{"compound": "Y2ZnGeN4", "space_group": "I-4", "method": "PET-OMAD-S (machine-learned potential)", "cell volume per atom [Å^3/atom]": 14.3}
{"compound": "K2VBr3F", "space_group": "Immm", "system": "on the lattice of K2VCl3F", "method": "LDA", "density of states N(E) averaged over approximately E_F ± 0.2 eV [states/eV per atom]": 0.277, "spin polarisation in the vicinity of the Fermi level [%]": 100, "largest single-site spin moment (m_max) [μ_B]": 2.969}
{"compound": "CuAgGa2Br8", "space_group": "C2", "system": "at 1.5 GPa", "method": "B3PW91", "calculated band gap [eV]": 3.73}
{"compound": "Ag2ZnSiSSe3", "space_group": "Cm", "method": "PBEsol", "cell volume per atom [Å^3/atom]": 22.6}
{"compound": "half-Heusler TiIrSb", "method": "r2SCAN", "electron band mass [mₑ]": 0.66}
{"compound": "Sr3SiO", "space_group": "Imma", "method": "LDA", "remark": "doubtful: the gap is so narrow that the bands may be crossed or inverted", "calculated band gap [eV]": 0.05, "lab value": "Sr3SiO (Pnma): band gap = 0.84 eV (powder, diffuse reflectance)"}
{"compound": "LaCo2PtAl2", "space_group": "Cccm", "method": "PET-OMat-S (machine-learned potential)", "cell volume per atom [Å^3/atom]": 16.6}
{"compound": "LaYMo2N6", "space_group": "Pm", "method": "PET-OMAD-S (machine-learned potential)", "cell volume per atom [Å^3/atom]": 15.9}